First-principles data

MgRhH2 in P4/mmm, wavelength: 633, thickness: 10
functional: r2SCAN+rVV10, for the best-conducting or the mean polarisation
lowest plasmon energy ħω_p (highest-conductivity or averaged polarization): 20.41 eV

Lu2TaAlC2 in P63/mmc
functional: r²SCAN
volume: 16.0 Å3/atom

NaAuO2 in Pmna
functional: HSE06
ΔH$_{f}$: -0.59 eV atom⁻¹

LiHgI in Cmcm
functional: r2SCAN+rVV10
ΔH$_{f}$: -0.85 eV atom⁻¹

K2AgP in Cmcm
functional: r2SCAN+rVV10
volume: 27.4 Å3/atom
experiment: volume = 28.14 Å³/atom (diffraction)

KCuThTeS$_{2}$ in Cmcm, gap: HSE06, wavelength: 589, thickness: 500
functional: r2SCAN with independent particles and HSE06's gap, at long wavelengths
independent-particle refractive index in the long-wavelength limit: 2.38
zero-frequency birefringence at the independent-particle level: 0.297

Mg$_{3}$GaN$_{3}$ in R3m
functional: r²SCAN
remark: without LO-TO splitting
highest-frequency Γ mode without LO–TO splitting: 703 cm-1

Na$_{2}$AgCd$_{5}$ in I4/mmm
functional: r²SCAN
density ρ: 6.79 g/cm^3
energy relative to competing phases: 85 meV atom⁻¹
total DOS at the Fermi energy: 0.32 per eV per atom

CaIn$_{3}$ in Pm$\bar{3}$m
functional: r²SCAN
density ρ: 6.22 g/cm^3
energy relative to competing phases: 31 meV atom⁻¹
atomization energy per atom: 2.73 eV atom⁻¹
total DOS at the Fermi energy: 0.40 per eV per atom

Se$_{2}$S in C2
functional: r2SCAN, averaged at 300 K
average hole effective mass: 0.43 m₀

Ac$_{2}$Hg$_{3}$Ga$_{5}$ in P$\bar{4}$m2
functional: r²SCAN
ΔH$_{f}$: -0.51 eV atom⁻¹

TlScTe$_{2}$ in R$\bar{3}$m
functional: derived from perturbation theory for the dielectric response (r2SCAN)
highest principal index of refraction: 3.40
⟨Z*⟩(Tl): 2.37 e

Ti$_{2}$CH in R$\bar{3}$m
functional: PBEsol
PBEsol (∂P/∂T)_V at 300 K: 2.52 MPa/K

Ba$_{2}$LaNbO$_{6}$ in C2/m
functional: r2SCAN, of the electrons alone, at long wavelengths
refractive index (RI): 2.119
birefringence: 0.018

Zr$_{3}$PdN in I4/mcm
functional: r2SCAN+rVV10, from the Fermi surface
directionally averaged Drude plasma energy: 3.04 eV

HfZrO2Se2 in P4mm
functional: r²SCAN
calculated E$_{P}$ at the smallest direct gap: 0.01 eV

Cd$_{3}$ZnSe$_{4}$ in P$\bar{4}$3m
functional: r2SCAN+rVV10
calculated band gap: 1.17 eV

W$_{2}$B$_{7}$ in P321
functional: r²SCAN
volume: 8.7 Å3/atom

Ca$_{6}$La$_{6}$O$_{3}$(BO$_{3}$)$_{8}$ in P$\bar{6}$2m
functional: HSE06
calculated minimum direct energy gap: 6.13 eV

CaBr$_{2}$O$_{4}$ in C2/m
functional: DD-r2SCANH with spin-orbit coupling
DD-r2SCANH minimum direct gap minus fundamental gap: 0.06 eV

Na$_{5}$LiBi$_{2}$ in Pmm2
functional: r2SCAN+rVV10
volume: 26.7 Å3/atom

LiPCl$_{6}$ in R$\bar{3}$
functional: r2SCAN+rVV10
net magnetization: 0.00 μ_B/atom

LaBi$_{2}$Te in Cmcm
functional: rev-vdW-DF2
ΔH$_{f}$: -0.80 eV atom⁻¹

CsCl-type RuSi in Pm-3m
functional: PBE
volume: 12.7 Å3/atom